First-principles data

ordered Hf0.25Ti0.75N [P4/mmm] by MACE-MPA-0 (machine-learned potential) -> atomic volume 10.2 Å³/atom
Be2NiInAl2 [Pm], at p = 12 GPa by DFT-PBE -> atomic volume 13.4 Å³/atom
CoPt3Al6 [P3m1] by DFT-PBEsol -> atomic volume 15.2 Å³/atom
AlInO3 [R3c], (0001) biaxial strain, ε = -1.6% by DFT-PBEsol -> atomic volume 10.0 Å³/atom
TaWSi2 [P4/mmm] by DFT-PBEsol -> atomic volume 16.1 Å³/atom
FePtPd [Imm2] by EAM (force field) -> atomic volume 13.5 Å³/atom
D022 MoAl3 by DFT-PBEsol -> atomic volume 14.9 Å³/atom [measured: MoAl3 (Cm): volume = 15.11 Å³/atom (diffraction)]
AlGa3P3N [R3m] by DFT-PBE -> atomic volume 18.5 Å³/atom
TaPtS4 [P2/m] by PBE+D3(BJ) -> atomic volume 19.1 Å³/atom
SrCaFe2O6 [P4/mmm], (100) biaxial strain, ε = +1.5% by DFT-PBE -> atomic volume 11.3 Å³/atom
In4B4As3Sb5 [Pmm2], +0.75% [100] uniaxial strain by DFT-r2SCAN -> atomic volume 23.9 Å³/atom
CaBi2SnO6 [R-3], (0001) biaxial strain, ε = -1.5% by PBE+D3(BJ) -> atomic volume 15.0 Å³/atom